Simulation summary

With PBEsol, we obtain for NaLiTaNbO6 in R3 an arithmetic mean of the Voigt and Reuss shear moduli of 67.97 GPa, an aggregate Young's modulus Y (VRH) of 168.8 GPa, a stiffness matrix element C11 of 204.2 GPa, a stiffness matrix element C12 of 48.84 GPa, a stiffness matrix element C13 of 64.85 GPa and a stiffness matrix element C33 of 219.1 GPa.
Calculations on YSc6N7 in R-3m with MACE-MPA-0 (machine-learned potential) yield an arithmetic mean of the Voigt and Reuss shear moduli of 153.5 GPa, an aggregate Young's modulus Y (VRH) of 360.0 GPa, a stiffness matrix element C11 of 389.2 GPa, a stiffness matrix element C12 of 82.34 GPa, a stiffness matrix element C13 of 73.85 GPa and a stiffness matrix element C33 of 410.3 GPa.
Calculations on CoNiCu in C2/m with PET-OMat-S (machine-learned potential) yield an arithmetic mean of the Voigt and Reuss shear moduli of 76.82 GPa, an aggregate Young's modulus Y (VRH) of 201.1 GPa, a Poisson's ratio from the Hill-averaged bulk and shear moduli of 0.308, a polycrystalline longitudinal sound velocity of 5.552 km/s, a shear sound speed (polycrystalline) of 2.922 km/s and an elastic Debye temperature θ_D of 435.5 K.
With r2SCAN, we obtain for diamond-cubic germanium an arithmetic mean of the Voigt and Reuss shear moduli of 55.04 GPa, an aggregate Young's modulus Y (VRH) of 131.2 GPa, a stiffness matrix element C11 of 125.6 GPa, a stiffness matrix element C12 of 43.66 GPa, a stiffness matrix element C44 of 67.09 GPa and a Poisson's ratio from the Hill-averaged bulk and shear moduli of 0.192. In the lab, it shows a shear modulus of 54.6 GPa, a Young's modulus of 132 GPa, a C11 of 128.53 GPa (single crystal, 293 K, high purity), a C12 of 48.3 GPa (single crystal, 300 K), a C44 of 67 GPa (cubic, single crystal, 298 K, adiabatic) and a Poisson's ratio of 0.207 (isotropic average of measured elastic constants).
Calculations on Zn4SSeTe2 in P3m1 with SevenNet-l3i5 (machine-learned potential) yield an arithmetic mean of the Voigt and Reuss shear moduli of 18.32 GPa, an aggregate Young's modulus Y (VRH) of 48.94 GPa, a stiffness matrix element C11 of 72.09 GPa, a stiffness matrix element C12 of 41.08 GPa, a stiffness matrix element C13 of 31.86 GPa and a stiffness matrix element C33 of 93.64 GPa.
With rigid-ion Morse (force field), we obtain for MgZnO2 in P4/mmm an arithmetic mean of the Voigt and Reuss shear moduli of 106.4 GPa, an aggregate Young's modulus Y (VRH) of 266.1 GPa, a formation energy referenced to the Fm-3m phases of MgO and ZnO of 3.407 meV/atom, a Poisson's ratio from the Hill-averaged bulk and shear moduli of 0.251, a polycrystalline longitudinal sound velocity of 7.669 km/s and a shear sound speed (polycrystalline) of 4.423 km/s.
Calculations on Al2Ga2P3As in Amm2 with GFN1-xTB (tight binding) yield an arithmetic mean of the Voigt and Reuss shear moduli of 33.99 GPa, an aggregate Young's modulus Y (VRH) of 85.87 GPa, a Poisson's ratio from the Hill-averaged bulk and shear moduli of 0.263, an empirically predicted hardness H_V of 5.133 GPa, a polycrystalline longitudinal sound velocity of 5.572 km/s and a shear sound speed (polycrystalline) of 3.160 km/s.
With MACE-MPA-0 (machine-learned potential), we obtain for Al4As3P in P-43m an arithmetic mean of the Voigt and Reuss shear moduli of 38.31 GPa, an aggregate Young's modulus Y (VRH) of 100.4 GPa, a highest phonon frequency at q = 0 for the cell used in the calculation of 368.6 1/cm, a formation energy referenced to the F-43m phases of AlP and AlAs of 5.779 meV/atom, a Poisson's ratio from the Hill-averaged bulk and shear moduli of 0.311 and an empirically predicted hardness H_V of 5.785 GPa.
With r2SCAN, we obtain for diamond cubic silicon an arithmetic mean of the Voigt and Reuss shear moduli of 69.18 GPa, an aggregate Young's modulus Y (VRH) of 167.8 GPa, a stiffness matrix element C11 of 168.4 GPa, a stiffness matrix element C12 of 61.80 GPa, a stiffness matrix element C44 of 82.39 GPa and a Poisson's ratio from the Hill-averaged bulk and shear moduli of 0.213. Measurements on it find a shear modulus of 68.1 GPa (Voigt average of single-crystal constants), a Young's modulus of 179 GPa (single crystal, 298 K, whisker), a C11 of 165.64 GPa (single crystal, 298 K, pure, ultrasonic), a C12 of 64 GPa (single crystal, 300 K), a C44 of 79.5 GPa (single crystal) and a Poisson's ratio of 0.23 (substrate).
With PBEsol, we obtain for Ba2PtAuAs2 in P-6m2 an arithmetic mean of the Voigt and Reuss shear moduli of 32.61 GPa, an aggregate Young's modulus Y (VRH) of 84.27 GPa, a stiffness matrix element C11 of 137.3 GPa, a stiffness matrix element C12 of 70.97 GPa, a stiffness matrix element C13 of 32.92 GPa and a stiffness matrix element C33 of 88.97 GPa.
Calculations on Ti3CN2 in Immm with PET-OMAD-S (machine-learned potential) yield an arithmetic mean of the Voigt and Reuss shear moduli of 185.1 GPa, an aggregate Young's modulus Y (VRH) of 453.3 GPa, a Poisson's ratio from the Hill-averaged bulk and shear moduli of 0.224, a polycrystalline longitudinal sound velocity of 9.848 km/s, a shear sound speed (polycrystalline) of 5.871 km/s and an elastic Debye temperature θ_D of 914.8 K.
With MACE-MPA-0 (machine-learned potential), we obtain for RuCuAl4 in P4/mmm an arithmetic mean of the Voigt and Reuss shear moduli of 64.08 GPa, an aggregate Young's modulus Y (VRH) of 162.7 GPa, a stiffness matrix element C11 of 227.1 GPa, a stiffness matrix element C12 of 44.15 GPa, a stiffness matrix element C13 of 59.43 GPa and a stiffness matrix element C33 of 290.5 GPa.